Calculated properties

Calculations on NiAs-type scandium monotelluride [P6_3/mmc] (uniaxial [11-20] strain of -2.4%, laterally clamped) with PBEsol yield a near-Fermi-level density of states (DOS, window half-width ≈ 0.2 eV) of 0.789 states/eV per atom, an E_strained − E_unstrained of 4.963 meV/atom and a tension-positive uniaxial stress of -2.615 GPa.
With LDA (VWN), we obtain for AuAgNi2In [R3m] a near-Fermi-level density of states (DOS, window half-width ≈ 0.2 eV) of 0.922 states/eV per atom.
With PBEsol, we obtain for cesium cobalt trichloride [P6_3/mmc] a near-Fermi-level density of states (DOS, window half-width ≈ 0.2 eV) of 0.867 states/eV per atom, a near-EF spin polarization of -98.33 % and a largest atomic spin magnetic moment of 2.405 μ_B. In the lab, it shows an ordered moment of 3.11 μB (single crystal, for Co, neutron diffraction).
With PBEsol, we obtain for MnCu4Al5 [P4/mmm] (-2.25% equibiaxial strain in (100)) a near-Fermi-level density of states (DOS, window half-width ≈ 0.2 eV) of 0.351 states/eV per atom, a near-EF spin polarization of -37.12 %, a largest atomic spin magnetic moment of 1.078 μ_B and a mean in-plane stress σ∥ (positive = tensile) of -2.244 GPa.
Calculations on Hf5ZrZn2O2 [Amm2] with r2SCAN yield a near-Fermi-level density of states (DOS, window half-width ≈ 0.2 eV) of 0.543 states/eV per atom.
With EV93, we obtain for InMn2Rh3 [P4/mmm] (-0.8% uniaxial strain along [001]) a near-Fermi-level density of states (DOS, window half-width ≈ 0.2 eV) of 0.642 states/eV per atom, a near-EF spin polarization of 70.88 % and a largest atomic spin magnetic moment of 3.537 μ_B.
With r2SCAN, we obtain for Heusler TiNi2Ga a near-Fermi-level density of states (DOS, window half-width ≈ 0.2 eV) of 0.793 states/eV per atom, a ⟨vF⟩ of 3.026 10⁵ m/s, a G_VRH of 60.37 GPa, an E_Hill of 163.3 GPa, an elastic stiffness coefficient c11 of 220.5 GPa and an elastic stiffness coefficient c12 of 166.0 GPa.
Calculations on TaRu4 [I4/m] with SOGGA11 yield a near-Fermi-level density of states (DOS, window half-width ≈ 0.2 eV) of 0.958 states/eV per atom.